Cd2SSe (space group P3m1, no. 156) (-3% biaxial strain in the (0001) plane) was studied in PBEsol, where its calculated E_gap equals 0.5 eV.
AuCuSn2 (space group Imm2, no. 44) was studied in SevenNet-0 (machine-learned potential), where its formation energy equals -0.1 eV/atom.
ScTaPd2Pb2 (space group R3m) was studied in BLYP, where its formation energy equals -0.3 eV/atom.
CoCuSi4 (space group R-3m) was studied in PBEsol, where its mean atomic volume equals 13 Å^3/atom.
Experimentally, GaN (P63mc) has a volume of 11.52 Å³/atom (diffraction). hexagonal GaN was studied in GFN1-xTB (tight binding), where its mean atomic volume equals 13 Å^3/atom.
Ta3TiP4 (space group Pm-3m, no. 221) was studied in PET-OMat-S (machine-learned potential), where its bulk modulus B0 equals 172 GPa.
Within TASK, K2SnCl6 (space group P21/c) (+0.8% biaxial strain in the (010) plane) is found to have an effective mass of electrons of 1.11 mₑ.
In3GaSe3S (space group P3m1, no. 156) was studied in PET-OMAD-S+D3(BJ) (machine-learned potential) (remark: without LO-TO splitting), where its maximum zone-center phonon frequency (no LO-TO splitting) equals 285 cm-1.
Within LDA, a freestanding sheet of SnSe2 (+2.4% biaxial strain in its plane) is found to have an electron affinity χ of 5.6 eV.
Within PBE, NaAuF4 (space group I4/mcm) (-1% biaxial strain in the (110) plane) (remark: doubtful) is found to have an effective mass of electrons of 2.43 mₑ.
As measured, unstrained Au2Pb (Fd-3m) has a volume of 20.75 Å³/atom (diffraction). Au2Pb (space group Fd-3m, no. 227) (-2% biaxial strain in the (001) plane) was studied in PBEsol, where its mean atomic volume equals 21 Å^3/atom.
Within r²SCAN, ε-Hf3N2 (-1% biaxial strain in the (0001) plane) is found to have a density of states within about 0.2 eV of the Fermi energy of 0.262 states/eV per atom, an E_strain of 4.431 meV/atom and an average in-plane stress (tensile positive) of -5.054 GPa.
Within PBE, fluorite-type HgF2 is found to have a softest optical mode frequency at q = 0 (negative if unstable) of 164.9 cm-1 and a birefringence n∥ − n⊥ relative to the optic axis of 0.000.
MgCuO2 (space group P-6m2, no. 187) was studied in PBEsol, where its mean atomic volume equals 11 Å^3/atom.
Lu4HfO4Se4 (space group C2/m) was studied in PBE, where its effective mass of electrons equals 0.33 mₑ.
La2NiAlO6 (space group P4/mmm, no. 123) was studied in PET-OMat-S (machine-learned potential), where its single-crystal elastic constant C44 equals 107.8 GPa, its polycrystalline Poisson's ratio ν (Hill average) equals 0.247, its isotropic aggregate VP equals 6.821 km/s, its transverse wave speed cT in a polycrystalline solid equals 3.952 km/s and its θD^el equals 582.5 K.
Within PBE, Nb2MnCoSb2 (space group R3m, no. 160) (+3% uniaxial strain along [11-20]) is found to have an E_strain of 8.876 meV/atom and an axial stress under uniaxial loading (tensile positive) of 5.406 GPa.
Within GFN1-xTB (tight binding), Ge9Si (space group R3m) (-1.5% biaxial strain in the (10-10) plane) is found to have an E_strain of 4.525 meV/atom and an average in-plane stress (tensile positive) of -2.030 GPa.
Within PBEsol, HfZrV2Si2Ge2 (space group Pmm2, no. 25) (-2.25% uniaxial strain along [001]) is found to have a mean atomic volume of 16 Å^3/atom.
Within CHGNet 0.3.0 (machine-learned potential), Ti2VWSi8 (space group C222) (-3% biaxial strain in the (001) plane) is found to have an E_strain of 18.69 meV/atom and an average in-plane stress (tensile positive) of -7.878 GPa.
ZnSnO3 (space group Pnma) was studied in PBE, where its effective mass of electrons equals 0.15 mₑ.
Within rev-vdW-DF2, SrPbAsI (space group R3m, no. 160) is found to have a mean atomic volume of 35 Å^3/atom.
Within r²SCAN, Sr2HfNbO6 (space group P4/mmm) (at 6 GPa) is found to have a mean atomic volume of 13 Å^3/atom.
TlBiSeTe (space group R3m) (-3% biaxial strain in the (0001) plane, other dimensions held) was studied in PET-MAD-S 1.6 (machine-learned potential), where its E_strain equals 14.49 meV/atom and its average in-plane stress (tensile positive) equals -2.471 GPa.
Within r²SCAN, LiMn2O2F3 (space group Cmcm, no. 63) is found to have a maximum local spin moment of 3.740 μB.
Within PET-OMAD-S (machine-learned potential), In4Ga2P3As3 (space group Cm, no. 8) is found to have a formation energy of -0.2 eV/atom.
Within PBE+D3(BJ), HfPtS4 (space group P2/m, no. 10) is found to have a distance from sulfur to the closest atom in its first coordination shell of 2.419 Å and a longest S bond length in the first coordination shell of 2.542 Å.
Experiment gives SiC (F-43m) a formation enthalpy of -73.1 kJ/mol (give or take 0.033, at 298 K). Within PBEsol, 3C-SiC (remark: doubtful: it includes the strain energy of another functional's geometry) is found to have a formation energy of -0.3 eV/atom.
Within PBE+U, Ba3ScFeO6 (space group R-3c, no. 167) is found to have a length of lattice vector a of 10.35 Å and a c lattice constant of 11.29 Å.
CuBiBr2I2 (space group P2/m, no. 10) (at 3 GPa) was studied in LDA+U, where its calculated E_gap equals 0.9 eV.
Within optB88-vdW, GeSi3O8 (space group P2/m) is found to have a hole effective mass (harmonic mean over directions) of 1.352 mₑ.
Cd4Se3Te (space group P3m1, no. 156) (+3% uniaxial strain along [0001]) was studied in PBEsol (remark: without LO-TO splitting), where its maximum zone-center phonon frequency (no LO-TO splitting) equals 188 cm-1.